| Compound | Symmetry | System | Functional | Cell volume per atom [Å^3/atom] | experiment |
|---|---|---|---|---|---|
| PdAg2Br6 | P-31m | - | r2SCAN | 25.8 | - |
| TiPt2S3Se3 | P3m1 | -3% biaxial strain in the (0001) plane | optB88-vdW | 20.9 | - |
| Hg<sub>2</sub>Cd<sub>3</sub>MgSe<sub>6</sub> | P3m1, no. 156 | - | LDA | 27.5 | - |
| GaAlInB2N5 | Cm | -2.4% biaxial strain in the (001) plane | PBEsol | 9.1 | - |
| Sr<sub>3</sub>SiO | Imma, no. 74 | - | LDA | 23.9 | Sr3SiO (Pnma): volume 25.54 Å³/atom (diffraction) |
| Au<sub>4</sub>Fr<sub>4</sub>SeS<sub>3</sub> | Imm2, no. 44 | - | r2SCAN+rVV10 | 34.7 | - |
| In<sub>4</sub>N<sub>3</sub>As | Pmm2, no. 25 | - | HSE06 | 18.0 | - |
| Ti2S2SeTe | P3m1 | - | r2SCAN+D3(BJ) | 21.6 | - |
| MgCu<sub>2</sub>GeSSe<sub>3</sub> | Cm, no. 8 | at 2 GPa | LDA | 20.4 | - |
| RhNiAl2 | P4/mmm | - | SevenNet-l3i5 (machine-learned potential) | 13.0 | - |
| CaBa | Pm-3m, no. 221 | - | LDA | 46.2 | - |
| InScY<sub>2</sub>N<sub>4</sub> | P4/mmm, no. 123 | -0.5% biaxial strain in the (001) plane | BEEF-vdW | 13.6 | - |
| FeLaBaO<sub>4</sub> | I4mm, no. 107 | - | HSE06 | 14.7 | - |
| Mo<sub>6</sub>Ta<sub>2</sub>Nb | P-31m, no. 162 | - | MS1 | 16.2 | - |
| BaCO3 | R3m | -1% biaxial strain in the (0001) plane | PBEsol | 14.7 | unstrained BaCO3 (Pnma): volume 15.19 Å³/atom (diffraction) |
| Ge<sub>3</sub>S<sub>2</sub>SeTe<sub>3</sub> | R3, no. 146 | - | r2SCAN+rVV10 | 25.3 | - |
| Ge<sub>4</sub>SiC<sub>3</sub> | P3m1, no. 156 | - | MACE-MPA-0 (machine-learned potential) | 15.1 | - |
| K<sub>4</sub>CsH<sub>5</sub> | C2/m, no. 12 | -1.5% biaxial strain in the (001) plane | MACE-MPA-0 (machine-learned potential) | 23.9 | - |
| TiFe2Si | Fm-3m | - | LDA | 10.8 | - |
| 9R Cu | - | - | GFN1-xTB (tight binding) | 14.0 | Cu (Fm-3m): volume 11.79 Å³/atom (293 K, diffraction) |
| GaZr<sub>2</sub>C | P6<sub>3</sub>/mmc, no. 194 | - | r2SCAN+rVV10 | 16.9 | - |
| Ag<sub>3</sub>Cu<sub>2</sub> | Immm, no. 71 | - | EAM (force field) | 15.4 | - |
| GaZn<sub>2</sub>MgCa | I-4m2, no. 119 | - | rVV10 | 21.0 | - |
| InNaO<sub>2</sub> | P6<sub>3</sub>/mmc, no. 194 | - | r2SCAN | 12.5 | - |